{"compound": "monoclinic GeS2", "space_group": "C2/c, monoclinic", "method": "r²SCAN", "r2SCAN electronic dielectric constant": 6.39}
{"compound": "orthorhombic Ba5(BO3)3Br", "space_group": "C2221, orthorhombic", "method": "r²SCAN", "r2SCAN electronic dielectric constant": 3.16}
{"compound": "normal spinel MgAl2O4", "measured": "electronic permittivity = 2.96 (square of refractive index)", "method": "r²SCAN", "r2SCAN electronic dielectric constant": 2.90}
{"compound": "SrO2", "space_group": "Immm", "method": "r²SCAN", "r2SCAN electronic dielectric constant": 2.97}
{"compound": "tetragonal NbO2F", "space_group": "P42/m, tetragonal", "method": "r²SCAN", "r2SCAN electronic dielectric constant": 3.48}
{"compound": "LiAg2VO4", "space_group": "Pmn21", "method": "r²SCAN", "r2SCAN electronic dielectric constant": 4.61}
{"compound": "Nowotny–Juza LiZnP", "method": "r²SCAN", "r2SCAN electronic dielectric constant": 8.77}
{"compound": "monoclinic Rb2PbSn", "space_group": "C2/c, monoclinic", "method": "r²SCAN", "r2SCAN electronic dielectric constant": 7.48}
{"compound": "KClO3 phase II", "space_group": "R3m", "method": "r²SCAN", "r2SCAN electronic dielectric constant": 2.37}
{"compound": "Sr2Be3Sc2B2O11", "space_group": "I-4m2", "method": "r²SCAN", "r2SCAN electronic dielectric constant": 3.37}
{"compound": "CsBiSe2", "space_group": "R-3m", "method": "r²SCAN", "r2SCAN electronic dielectric constant": 8.12}
{"compound": "monoclinic NbVO5", "space_group": "Pc, monoclinic", "method": "r²SCAN", "r2SCAN electronic dielectric constant": 6.17}
{"compound": "Ca2SiO4", "space_group": "P-42m", "method": "r²SCAN", "r2SCAN electronic dielectric constant": 2.65}
{"compound": "hexagonal YAl(BO3)2", "space_group": "P63/m, hexagonal", "method": "r²SCAN", "r2SCAN electronic dielectric constant": 3.17}
{"compound": "trigonal BiNbO4", "space_group": "P3, trigonal", "method": "r²SCAN", "r2SCAN electronic dielectric constant": 3.74}
{"compound": "ramsdellite TiO2", "space_group": "Pnma", "measured": "TiO2 (rutile, P42/mnm): electronic permittivity = 7", "method": "r²SCAN", "r2SCAN electronic dielectric constant": 5.73}
{"compound": "Ca2SnS4", "space_group": "Fdd2", "method": "r²SCAN", "r2SCAN electronic dielectric constant": 6.85}
{"compound": "tetragonal Ga2TeSe2", "space_group": "I41md, tetragonal", "method": "r²SCAN", "r2SCAN electronic dielectric constant": 6.43}
{"compound": "InPaO4", "space_group": "Pbcn", "method": "r²SCAN", "r2SCAN electronic dielectric constant": 4.57}
{"compound": "monoclinic K3SnTe3", "space_group": "C2/m, monoclinic", "method": "r²SCAN", "r2SCAN electronic dielectric constant": 4.96}
{"compound": "monoclinic MgCN2", "space_group": "C2/m, monoclinic", "method": "r²SCAN", "r2SCAN electronic dielectric constant": 3.08}
{"compound": "MgGa2SiAs4", "space_group": "I-42m", "method": "r²SCAN", "r2SCAN electronic dielectric constant": 10.32}
{"compound": "monoclinic LuMoO4F", "space_group": "P21/c, monoclinic", "method": "r²SCAN", "r2SCAN electronic dielectric constant": 3.54}
{"compound": "monoclinic VO(AsO4)", "space_group": "Cc, monoclinic", "method": "r²SCAN", "r2SCAN electronic dielectric constant": 3.50}
{"compound": "orthorhombic AlPO4", "space_group": "Pnma, orthorhombic", "measured": "AlPO4 (P3221): electronic permittivity = 2.35 (along c, optical value quoted from Weber's handbook)", "method": "r²SCAN", "r2SCAN electronic dielectric constant": 1.93}
{"compound": "monoclinic MgGeO3", "space_group": "P21/m, monoclinic", "method": "r²SCAN", "r2SCAN electronic dielectric constant": 2.94}
{"compound": "Lu2Zr2O7", "space_group": "Amm2", "method": "r²SCAN", "r2SCAN electronic dielectric constant": 4.54}
{"compound": "tetragonal KGaSe2", "space_group": "I-4m2, tetragonal", "method": "r²SCAN", "r2SCAN electronic dielectric constant": 5.23}
{"compound": "Cs4WS5", "space_group": "P21/m", "method": "r²SCAN", "r2SCAN electronic dielectric constant": 4.19}
{"compound": "hexagonal NaSrSb", "space_group": "P-62m, hexagonal", "method": "r²SCAN", "r2SCAN electronic dielectric constant": 7.91}
{"compound": "tetragonal ZnGa2SiAs4", "space_group": "I-4, tetragonal", "method": "r²SCAN", "r2SCAN electronic dielectric constant": 11.41}
{"compound": "aragonite CaCO3", "space_group": "Pnma, orthorhombic", "measured": "CaCO3 (R-3c): electronic permittivity = 2.17 (along c, infrared reflectance)", "method": "r²SCAN", "r2SCAN electronic dielectric constant": 2.76}